Computed values

Calculations on Cs3HgCd2P3 [Pmmn] with r²SCAN+rVV10 yield a computed E_gap of 0.23 eV.
Calculations on Cs2AgRhCl6 [P4/mmm] with r²SCAN+rVV10 yield an atomic volume of 25.9 Å³/atom.
With r²SCAN+D4, we obtain for CNSBr [P2_1] an atomic volume of 23.1 Å³/atom.
With r²SCAN+rVV10, we obtain for SrSe15O31 [Pm] a magnetic moment per atom of 0.00 μB/atom.
Calculations on CaRhIn2 [Cmcm] with r2SCAN meta-GGA yield a formation enthalpy of -0.63 eV per atom.
Calculations on KRu2Sb2 [I4/mmm] with r2SCAN meta-GGA yield a magnetic moment per atom of 0.00 μB/atom.
With r2SCAN meta-GGA, we obtain for Hg2PBrCl [C2/m] a computed E_gap of 1.53 eV.
With r2SCAN meta-GGA, we obtain for NaB3O5 (sodium triborate) [P1] a density of 2.17 g/cm³ and an energy of cohesion of 6.26 eV per atom. In the lab, (Na2O)0.25(B2O3)0.75 (alloy, amorphous) shows a density of 2.266 g/cm³ (annealed glass, batch composition, Archimedes in kerosene).
With a learned potential, we obtain for RbCdAs [P4/nmm] a MLIP-relaxed energy of the most stable alternative polymorph from a structure search relative to the MLIP-relaxed crystal of 34 meV atom⁻¹.
With r²SCAN+rVV10, we obtain for La2CuRhO6 [R-3] a density of 7.49 g/cm³, an E_compound − E_competing phases of 11 meV atom⁻¹ and an energy of cohesion of 5.93 eV per atom.
With r2SCAN meta-GGA, we obtain for Mg5Rh2Pt [P4/mmm] an atomic volume of 16.5 Å³/atom.
With r2SCAN meta-GGA, we obtain for potarite (PdHg) [P4/mmm] a density of 14.57 g/cm³, an E_compound − E_competing phases of -34 meV atom⁻¹, an energy of cohesion of 2.51 eV per atom and a DOS at the Fermi level of 0.25 per eV per atom. In the lab, it shows a density of 15.03 g/cm³ (potarite, calculated from X-ray cell).
Calculations on FeF3 (ferric fluoride) [R32] with r²SCAN+U yield an atomic volume of 14.5 Å³/atom. In experiments on FeF3 (R-3c), the volume is 12.98 Å³/atom (diffraction).
Calculations on PdRhSe2Br2 [C2/m] with HSE06 hybrid DFT yield a computed minimum vertical gap between the valence and conduction bands of 1.11 eV.
With r²SCAN+rVV10, we obtain for SrThTe2 [R-3m] a formation enthalpy of -1.52 eV per atom.
Calculations on RbAuF6 [P4_2/mcm] with r2SCAN meta-GGA yield a formation enthalpy of -1.68 eV per atom.
Calculations on Ni4Co3MnO8 [R-3m] with r2SCAN meta-GGA yield a max. atomic moment of 4.06 Bohr magnetons, a spontaneous magnetization of 0.47 T and a ferromagnetic stabilization energy relative to the lowest competing magnetic order of -134 meV per magnetic atom.
With r2SCAN meta-GGA, we obtain for NaCdVO4 [Cmcm] a formation enthalpy of -2.20 eV per atom.
With r2SCAN meta-GGA, we obtain for Cs4CuO3 [C2/m] an atomic volume of 27.8 Å³/atom.
With HSE06 hybrid DFT, we obtain for Ba2ZnBi2 [Ibam] a computed minimum vertical gap between the valence and conduction bands of 0.85 eV.
Calculations on MnB (manganese monoboride) [I4_1/amd] with DFT (PBE) yield a magnetic moment per atom of 0.83 μB/atom. Experiment gives MnB (Pnma) a saturation moment per atom of 0.96 μB (extrapolated to 0 K).
Calculations on Ag2Co2SnS5 [C2] with r2SCAN meta-GGA yield a computed E_gap of 1.05 eV.
With r²SCAN+rVV10, we obtain for RbCr2AsTe2 [P-6m2] a ferromagnetic stabilization energy relative to the lowest competing magnetic order of -91 meV per magnetic atom.
Calculations on Co3ZrTa2Te4 [P3m1] with r²SCAN+rVV10 yield a formation enthalpy of -0.46 eV per atom.